According to revPBE, a nanosheet of HfPtSe3Te (remark: doubtful) has a vacuum work function of 4.37 eV. At the BLYP level, the (11-20) face of MgSnAs2 [R3m, no. 160] (d_slab = 4.3 Å) shows a VBM depth below vacuum of 5.14 eV. According to r²SCAN, a nanosheet of PbSnO2 [P4mm, no. 99] (2-layer) has a computed energy band gap of 1.43 eV. At the GGA-PBE level, the (100) face of CdZn2O3 [C2, no. 5] (d_slab = 15.3 Å) shows an electron affinity (EA) of 5.06 eV. At the MACE-MPA-0 (machine-learned potential) level, a neutral palladium vacancy in PdZnAl4 [I222, no. 23] (24-atom supercell at -1.2% equibiaxial strain parallel to (100), pure elements as reservoirs) shows a formation energy of 2.21 eV. At the r²SCAN level, Nb4C3N [Pm-3m, no. 221] shows a D(E) averaged from about 0.4 eV below to about 0.4 eV above EF of 0.385 states/eV per atom. At the MACE-MPA-0 (machine-learned potential) level, the (11-20) face of Al4PAs2Sb [R3m, no. 160] (d_slab = 4.1 Å) shows a surface energy of 0.55 J m-2. According to MS2, the (11-20) surface of SnGeSeTe [R3m] (4.2 Å film) has a VBM depth below vacuum of 5.01 eV. According to SevenNet-0+D3(BJ) (machine-learned potential), SrCa2Ga3Ge3H3 [R3] has a Hill-averaged shear modulus GH of 17.07 GPa, a VRH-averaged elastic modulus E of 46.12 GPa, a highest Γ-point phonon frequency of the simulation cell of 804.9 cm-1, an enthalpy of mixing ΔH_mix from the P3m1 end members CaGaGeH and SrGaGeH of 1.139 meV/atom, a Poisson's ratio νH in the Hill approximation of 0.351 and a vL (polycrystal) of 3.967 km s⁻¹. At the GGA-PBEsol level, Rb4F2BrCl [P4/m, no. 83] (remark: doubtful) shows a hole effective mass (harmonic mean over directions) of 1.282 m₀. According to DFT-LDA, a (001)-oriented film of MoPt (thickness ≈ 10 Å, indexed as {10-10} in the underlying hexagonal cell, Ge substituted for the outermost Pt) has a vacuum work function of 4.88 eV. At the GGA-PBE level, the (100) face of Ag3PS4 [Pmn21, no. 31] (d_slab = 11.3 Å) shows a VBM depth below vacuum of 5.62 eV. At the Stillinger-Weber (force field) level, a sheet of Mo2Se2STe shows an E_mix (reference: Mo2S3Te and Mo2Se3Te sheets of the same type) of 3.082 meV/atom. At the GGA-PBEsol level, oxygen at the nitrogen position (next to 6 Nb) in TaNb3N4 [P-6m2, no. 187] (25% O doping) shows an a-axis lattice constant of 2.951 Å, a length of lattice vector c of 11.23 Å, an average nearest-neighbor distance at the 6-coordinate dopant site of 2.269 Å and a ΔV/V (per-atom volumes) of 1.505 %. According to r²SCAN+rVV10, the (0001) face of trigonal Te [P3221, no. 154] (d_slab = 15.9 Å) (remark: doubtful: it includes the strain energy of another functional's geometry) has a surface energy of 0.59 J m-2. According to SevenNet-0+D3(BJ) (machine-learned potential), aluminum at the tin position (next to 5 S and 1 Se) in SnSSe [P1, no. 1] (substituted fraction x = 1/8) has a ΔE_sub of -0.93 eV. According to DFT-LDA, the (110) face of LaMgSi [I41md, no. 109] (d_slab = 6.1 Å) has a surface energy of 1.07 J m-2. At the r²SCAN level, a neutral interstitial boron atom in ZrTiSi4 [F222, no. 22] (vs. pure elements, 36 atoms/cell) (remark: doubtful: it includes the strain energy of another functional's geometry) shows a formation energy of -0.02 eV. According to GGA-PBE, tungsten at the tantalum position in TaNbO5 [Pm, no. 6] (ε_biaxial = +2.4%, strain plane (001) in the ordered-cell basis, doping level 1/4) (remark: doubtful: it includes the strain energy of another functional's geometry) has a ΔE_sub of 2.95 eV. According to rev-vdW-DF2, a sheet of Sn2SSe [Pmc21] (1 layer) has a VBM depth below vacuum of 4.61 eV. According to rev-vdW-DF2, the neutral sulfur self-interstitial in W4SSe7 [P3m1, no. 156] (supercell size: 36 atoms) has a greatest distance moved by any host atom of 1.499 Å. At the r²SCAN level, the (101) face of tetragonal HfO2 (d_slab = 11.9 Å) shows a surface energy of 1.34 J m-2. Measurements on WS2 (R3m) find an ionisation energy of 5.74 eV (film, 1 layer). According to HSE06@PBE, a nanosheet of 3R-WS2 (4-layer) (remark: doubtful) has a VBM depth below vacuum of 5.09 eV. At the GGA-PBEsol level, YScAl3N5 [Cm] shows a CBM effective mass of 0.37 m₀.